First-principles data

When CdVO₃ in Pnma is calculated with r2SCAN+U, the mean atomic volume is 13.4 Å^3/atom. Measurements on CdVO3 (Pnma) find a volume of 13.39 Å³/atom (diffraction).
We ran r2SCAN on the (10-10) face of Pr₅Sn₃ in P6₃/mcm and found that its surface energy per unit area is 0.93 J/m².
We ran r2SCAN on TlMgF₃ fluoroperovskite and found that its density ρ is 6.98 g/cm^3, its decomposition energy (negative if stable) is -1 meV atom⁻¹ and its crystal binding energy relative to isolated atoms is 4.36 eV per atom.
When Cd₃(BO₃)₂ in Pnnm is calculated with an optimally tuned hybrid (PBE-based), the optimally tuned short-range exact-exchange fraction is 29.9 % and the spread of the Wannier function used for tuning is 0.90 Å².